Calculated properties

When Ca3PBr3 in Pm-3m is calculated with HSE06, the theoretical smallest direct gap is 2.498 eV.
We ran r²SCAN on AlBPSb in P3m1, No. 156 (ε_biax = +1% in the (0001) plane) and found that its theoretical smallest direct gap is 1.242 eV.
When wurtzite CdS in P63mc (+1.5% biaxial strain in the (11-20) plane, other dimensions held) is calculated with r²SCAN, the theoretical smallest direct gap is 1.504 eV. When unstrained CdS (greenockite, P63mc) is measured, the band gap is 2.4 eV.
We ran HSE12 on PtSnZr₂S₈ in P3m1, No. 156 (fixed Zr₂SnPtSe₈ cell) and found that its theoretical smallest direct gap is 2.195 eV.
When InGa3Te2S2 in P3m1 is calculated with HSE12s, the theoretical smallest direct gap is 0.653 eV.
When SrSc2S4 in I422 (on the lattice of SrAl2S4) is calculated with HSE06, the theoretical smallest direct gap is 2.535 eV.
When zinc-blende Si₀.₅Ge₀.₅ in F-43m, No. 216 (under uniaxial strain of +0.75% in the [110] direction) is calculated with PBE0, the theoretical smallest direct gap is 3.284 eV.
When Hg₂Zn₂Se₃Te in P3m1, No. 156 (fixed Cd₂Hg₂Se₃Te cell) is calculated with TASK, the theoretical smallest direct gap is 0.443 eV.
We ran HSEsol on Zn₄CsP₃ in P4/mmm, No. 123 (under uniaxial strain of +2.4% in the [001] direction) and found that its theoretical smallest direct gap is 0.922 eV.
We ran BLYP on MgAgCsTe₂ in I-4m2, No. 119 (fixed CsAgCdTe₂ cell) and found that its theoretical smallest direct gap is 1.706 eV.
When RhNa₂O₂F in P-3m1, No. 164 is calculated with B3LYP, the theoretical smallest direct gap is 3.874 eV.
When InGaAlAs3 in P3m1 (+3% uniaxial strain along [0001], other dimensions held) is calculated with SCAN0, the theoretical smallest direct gap is 1.558 eV.
We ran WC on Cd₅BeTe₆ in R3, No. 146 and found that its theoretical smallest direct gap is 0.872 eV.
When GaIn₃As₂P₂ in Pmm2, No. 25 is calculated with HISS, the theoretical smallest direct gap is 1.321 eV.
When orthorhombic germanium selenide is calculated with r²SCAN, the theoretical smallest direct gap is 1.038 eV. In the lab, it shows a smallest direct gap of 1.15 eV (single crystal, room-temperature absorption).
When AuRbCsBr in F-43m, No. 216 (fixed CsRbAuI cell) is calculated with LDA, the theoretical smallest direct gap is 3.065 eV.
When MgZnSSe in P63mc is calculated with r²SCAN, the theoretical smallest direct gap is 2.579 eV.
We ran r²SCAN on Al₃NP₂ in P6₃mc, No. 186 and found that its theoretical smallest direct gap is 0.610 eV.
We ran r²SCAN on ordered SnS₁.₅Se₀.₅ in Ima2, No. 46 and found that its theoretical smallest direct gap is 1.157 eV.
We ran HISS on In₃PAsSb in P3m1, No. 156 and found that its theoretical smallest direct gap is 0.274 eV.
When ordered Sc₀.₇₅In₀.₂₅N in Pm-3m, No. 221 (under uniaxial strain of -2% in the [111] direction) is calculated with HSE06, the theoretical smallest direct gap is 1.648 eV.
When BeNa₂GeSe₃S in P1, No. 1 (ε_biax = -1.5% in the (001) plane) is calculated with HSE06, the theoretical smallest direct gap is 3.288 eV.
When Cd₃PBrI₂ in Pm, No. 6 (under uniaxial strain of -0.75% in the [010] direction) is calculated with HSE06, the theoretical smallest direct gap is 2.098 eV.
When ZrMg₆Te₈ in Fm-3m, No. 225 is calculated with GW (G₀W₀@HSE06), the theoretical smallest direct gap is 1.232 eV.
We ran PBEsol on Zn2STe in R3m and found that its theoretical smallest direct gap is 0.283 eV.
When WZnSrBaO₆ in F-43m, No. 216 is calculated with r²SCAN0+SOC, the theoretical smallest direct gap is 5.726 eV. Experiment gives WZnSrBaO6 (Fm-3m) a band gap of 3.5 eV (powder, 295 K, diffuse reflectance).
We ran HSE06 on SnYCsCl₆ in P312, No. 149 ((0001) biaxial strain, ε_∥ = -2.25%, ε_⊥ = 0) and found that its theoretical smallest direct gap is 4.896 eV.
We ran GW (G₀W₀@r²SCAN) on h-boron nitride in P6₃/mmc, No. 194 and found that its theoretical smallest direct gap is 6.590 eV. Experimentally, BN (hexagonal (layered), P63/mmc) has a smallest direct gap of 6.42 eV (film, 300 K, photocurrent excitation spectroscopy).
We ran DD-RSH-CAM on AlIn₂ScN₄ in Cmmm, No. 65 and found that its theoretical smallest direct gap is 2.086 eV.
We ran HSE06 on Mg3BN3 in P4/mmm (at 16 GPa) and found that its theoretical smallest direct gap is 1.494 eV.
When ZnGeN2 in R-3m (on the lattice of ZnSiN2) is calculated with LDA, the theoretical smallest direct gap is 1.433 eV. Experiment gives unstrained ZnGeN2 (beta-NaFeO2-type orthorhombic, Pna21) a band gap of 3.4 eV (powder, UV-vis diffuse reflectance).
When Be₂HgCd₂Se₅ in R3m, No. 160 is calculated with RS-DDH, the theoretical smallest direct gap is 1.445 eV.